PBEsol run on wurtzite GaN (space group P63mc), +1.6% biaxial strain in the (11-20) plane finished: computed smallest direct gap = 1.619 eV; vs experiment: unstrained GaN (2H, P63mc): band gap = 3.39 eV (300 K)
GW (G0W0 from PBE) run on α-CsCl (space group No. 221), P = 1.5 GPa finished: computed smallest direct gap = 7.731 eV; vs experiment: CsCl (Pm-3m) at ambient pressure: band gap = 8.3 eV
HSE06 run on tetragonal ZnF2, P = 4 GPa finished: computed smallest direct gap = 6.105 eV; vs experiment: ZnF2 (P42/mnm) at ambient pressure: band gap = 7.0 eV
GW (G0W0 from PBEsol) run on cubic BAs (space group F-43m) finished: computed smallest direct gap = 4.100 eV; vs experiment: smallest direct gap = 4.12 eV (298 K, ellipsometry)
GW (G0W0 from PBE) run on trigonal BaMg2Sb2 (space group No. 164), P = 4.5 GPa finished: computed smallest direct gap = 2.076 eV
HSE06 run on trigonal CaMg2Sb2 (space group No. 164), +0.5% biaxial strain parallel to (0001) finished: computed smallest direct gap = 1.909 eV
HSE06@PBE run on cristobalite-like BPO4, (100) biaxial strain, ε∥ = +3%, ε⊥ = 0 finished: computed smallest direct gap = 9.156 eV
HSE06 run on rock-salt CaSe, P = 1.5 GPa finished: computed smallest direct gap = 4.047 eV; vs experiment: CaSe (NaCl structure, Fm-3m) at ambient pressure: smallest direct gap = 4.9 eV (2 K, at X)
HSE06@PBE run on wurtzite CdSe (space group P63mc), -3% biaxial strain in the (0001) plane, other dimensions held finished: computed smallest direct gap = 1.528 eV; vs experiment: unstrained CdSe (P63mc): band gap = 1.7 eV (bulk)
PBE0@PBE run on MgO, +3% [110]/[001] shear strain finished: computed smallest direct gap = 7.031 eV; vs experiment: unstrained MgO (magnesia, Fm-3m): band gap = 7.8 eV
PBE run on cubic BN (space group No. 216), uniaxially strained by +3.6% along [001] finished: computed smallest direct gap = 8.426 eV; vs experiment: BN (hexagonal (layered), P63/mmc): smallest direct gap = 6.42 eV (film, 300 K, photocurrent excitation spectroscopy)
HSE06@PBE run on delafossite AgInO2 (space group R-3m), at 8 GPa finished: computed smallest direct gap = 2.752 eV; vs experiment: AgInO2 (3-layer polytype, R-3m) at ambient pressure: smallest direct gap = 3.0 eV (powder, diffuse reflectance)
HSE06@PBE run on rhombohedral GeC (space group No. 166), +1.2% biaxial strain parallel to (0001) finished: computed smallest direct gap = 2.343 eV
MS2 run on trigonal CaHgZnTe3 (space group No. 156) finished: computed smallest direct gap = 0.699 eV
GW (G0W0 from PBE) run on ZnO, uniaxially strained by -2% along [0001] finished: computed smallest direct gap = 1.901 eV; vs experiment: unstrained ZnO (P63mc): band gap = 3.37 eV (powder, 10 K, photoluminescence)
PBEsol run on cubic SrF2 (space group Fm-3m), at 12 GPa finished: computed smallest direct gap = 7.664 eV
GW (G0W0 from PBE) run on rhombohedral GeSe (space group No. 160) (remark: doubtful: the step to a band edge, which was taken from another method's bands, may not hold here) finished: computed smallest direct gap = 0.242 eV; vs experiment: GeSe (Pnma): smallest direct gap = 1.15 eV (single crystal, room-temperature absorption)
PBE run on tetragonal ScAlN2 (space group No. 129), +0.8% biaxial strain parallel to (001) finished: computed smallest direct gap = 0.263 eV
HSE06@PBE run on Tl2CdCl4 (space group I4/mmm), on the lattice of Cs2CdCl4 finished: computed smallest direct gap = 4.468 eV
GW (G0W0 from PBE) run on fluorite CaF2, +1% biaxial strain parallel to (111) finished: computed smallest direct gap = 10.84 eV; vs experiment: unstrained CaF2 (Fm-3m): smallest direct gap = 12.1 eV (far-UV reflectance)
PBEsol run on BaHgO2 (space group R-3m), -1% biaxial strain in the (0001) plane finished: computed smallest direct gap = 2.687 eV
HSE06 run on HfSiC2 (space group R3m), -1.2% biaxial strain in the (0001) plane finished: computed smallest direct gap = 2.049 eV
HSE06@PBE run on tetragonal LiPGeO4 (space group No. 82), in the LiBGeO4 lattice finished: computed smallest direct gap = 3.548 eV
GLLB-SC run on marcasite FeS2 (space group No. 58), P = 15 GPa finished: computed smallest direct gap = 2.220 eV
GW (G0W0 from PBE) run on trigonal GaAlAs2 (space group No. 156), P = 8 GPa finished: computed smallest direct gap = 2.005 eV
HSE06@PBE run on rhombohedral TlYS2 (space group No. 166) finished: computed smallest direct gap = 3.248 eV
GW (G0W0 from PBE) run on BaCO3 (space group R3m), +1.5% uniaxial strain along [0001] finished: computed smallest direct gap = 7.210 eV
PBE+D3(BJ) run on brucite (MgH2O2), uniaxially strained by -1% along [11-20] finished: computed smallest direct gap = 4.588 eV
HSE06@PBE run on MgAl2O4 spinel (space group No. 227), uniaxially strained by -3% along [001] finished: computed smallest direct gap = 7.136 eV
GW (G0W0 from PBE) run on cubic YPtSb (space group No. 216) finished: computed smallest direct gap = 0.690 eV; vs experiment: band gap = 0.16 eV (high-temperature resistivity)
HSE06@PBE run on tetragonal InGaN2 (space group No. 115), +2% biaxial strain parallel to (110) finished: computed smallest direct gap = 1.144 eV; vs experiment: In0.5Ga0.5N (alloy, wurtzite, P63mc): band gap = 1.75 eV (film, 295 K, optical absorption)
r2SCAN run on zinc-blende AlP (space group F-43m) finished: computed smallest direct gap = 3.890 eV; vs experiment: smallest direct gap = 3.62 eV